First-principles data

compound & symmetry & case & method & E$_{form}$ [eV/atom] & expt. \\
\hline
ordered K$_{0.5}$Na$_{0.5}$MgCl$_{3}$ & R3 & - & r²SCAN+rVV10 & -2.21 & - \\
Ag$_{2}$S & Cmcm & - & r²SCAN+rVV10 & -0.11 & Ag2S (α, orthorhombic, P21/c): formation enthalpy -32.6 kJ/mol (298 K) \\
cubic K$_{2}$SiH$_{6}$ & Fm$\bar{3}$m & - & DFT-r2SCAN & -0.25 & - \\
EuCuGa$_{3}$ & I4mm & - & DFT-r2SCAN & -0.49 & - \\
Ba$_{2}$ZnN$_{2}$ & Ibam & - & r²SCAN+rVV10 & -0.46 & - \\
AgTa$_{3}$O$_{8}$ & C2/c & - & DFT-r2SCAN & -2.73 & - \\
TlSbF8 & Cmmm & - & optB86b-vdW & -2.10 & - \\
rock-salt MgSe & Fm-3m & - & DFT-r2SCAN & -1.46 & formation enthalpy -1.52 eV/atom (powder, tabulated experimental enthalpy) \\
Ti$_{2}$In$_{2}$N & P$\bar{3}$m1 & - & DFT-r2SCAN & -0.84 & - \\
ZrFe$_{2}$Si$_{2}$ & I4/mmm & spin polarization neglected & DFT-r2SCAN & -0.48 & - \\
ordered K$_{0.5}$Li$_{0.5}$YO$_{2}$ & R$\bar{3}$m & - & DFT-r2SCAN & -3.04 & - \\
RaSeS & C2/m & - & r²SCAN+rVV10 & -1.55 & - \\
Bi$_{2}$ScO$_{4}$Br & P4/mmm & - & DFT-r2SCAN & -2.07 & - \\
ThUAl$_{4}$ & F$\bar{4}$3m & - & DFT-r2SCAN & -0.38 & - \\
Tb3NbO7 & Cmcm & - & DFT-r2SCAN & -3.63 & - \\
SbIO$_{6}$ & R$\bar{3}$ & - & r²SCAN+rVV10 & -0.76 & - \\
Cs2Pt & P63/mmc & - & DFT-PBE & 0.01 & - \\
LiNiSn$_{2}$ & Fm$\bar{3}$m & - & r²SCAN+rVV10 & -0.11 & - \\
Pa$_{9}$Sc & P4/nmm & - & DFT-r2SCAN & 0.05 & - \\
CsPtSi & P4/nmm & - & DFT-PBE & -0.44 & - \\
Sr$_{2}$HfCo$_{4}$Si$_{4}$ & I4/mmm & - & DFT-r2SCAN & -0.53 & - \\
PrNi$_{4}$In & F$\bar{4}$3m & - & DFT-r2SCAN & -0.27 & - \\
Ni2 P2 Tm1 & I4/mmm, no. 139 & - & DFT-r2SCAN & -1.09 & - \\
NaBa$_{2}$VO$_{5}$ & Pnma & - & DFT-r2SCAN & -2.81 & - \\